First-principles data

* NaYCl<sub>4</sub> (sodium yttrium chloride) (I4<sub>1</sub>/a): r²SCANh average volume per atom 24.8 A^3/atom
* Sm<sub>2</sub>CoCrO<sub>6</sub> (samarium cobalt chromium oxide) (P2<sub>1</sub>/c): DFT-r2SCAN average volume per atom 10.9 A^3/atom
* TiSi2O6 (I4/mmm): DFT-r2SCAN average volume per atom 22.6 A^3/atom
* Na<sub>5</sub>InO<sub>4</sub> (sodium indium oxide) (Cc): DFT-r2SCAN average volume per atom 15.0 A^3/atom
* AlGeS (R-3m): DFT-r2SCAN average volume per atom 22.8 A^3/atom
* K<sub>2</sub>CuCrF<sub>6</sub> (potassium copper chromium fluoride) (Fm-3m): r²SCAN+U average volume per atom 13.6 A^3/atom
* HgGeB<sub>2</sub>O<sub>6</sub> (I2<sub>1</sub>2<sub>1</sub>2<sub>1</sub>): DFT-PBE average volume per atom 35.8 A^3/atom
* IrTcCl6 (P-31m): r²SCAN+rVV10 average volume per atom 23.6 A^3/atom
* NaLi5P2 (P4/mmm): LAK average volume per atom 13.9 A^3/atom
* TlBaI<sub>3</sub> (thallium barium iodide) (R3c): HSEsol average volume per atom 49.8 A^3/atom
* BiTiRuO<sub>6</sub> (bismuth titanium ruthenium oxide) (P312): DFT-r2SCAN average volume per atom 12.6 A^3/atom
* BaCaSb (barium calcium antimonide) (I4/mmm): r²SCAN+rVV10 average volume per atom 37.2 A^3/atom
* BaLaFe<sub>2</sub>ON<sub>3</sub> (C2/m): DFT-r2SCAN average volume per atom 15.0 A^3/atom
* Ti4TaTc4 (I4mm): r²SCAN+rVV10 average volume per atom 15.1 A^3/atom
* intermetallic Sr<sub>5</sub>PtPb<sub>2</sub> (Fmmm): DFT-r2SCAN average volume per atom 36.0 A^3/atom
* Ag<sub>2</sub>FeO<sub>2</sub> (silver iron oxide) (P-3m1): DFT-r2SCAN average volume per atom 13.3 A^3/atom
* MgIn<sub>2</sub>Po<sub>4</sub> (R-3m): r²SCAN+rVV10 average volume per atom 37.0 A^3/atom
* MgBeSiO<sub>4</sub> (I-4): DFT-r2SCAN average volume per atom 10.4 A^3/atom
* Li<sub>2</sub>CdSiO<sub>4</sub> (I-42m): DFT-r2SCAN average volume per atom 10.7 A^3/atom; vs experimental value: Li2CdSiO4 (Pnma): volume = 11.11 Å³/atom (diffraction)
* CdPdCl<sub>6</sub> (cadmium palladium chloride) (R3): DFT-r2SCAN average volume per atom 26.1 A^3/atom
* LiGe<sub>2</sub> (lithium germanide) (F-43m): DFT-r2SCAN average volume per atom 19.7 A^3/atom
* CeCoSi (cerium cobalt silicide) (Pnma): DFT-r2SCAN average volume per atom 16.8 A^3/atom
* Na4TlBr5 (Immm): r²SCAN+rVV10 average volume per atom 28.1 A^3/atom
* Ca<sub>3</sub>CdO<sub>4</sub> (calcium cadmium oxide) (Cmmm): DFT-r2SCAN average volume per atom 13.5 A^3/atom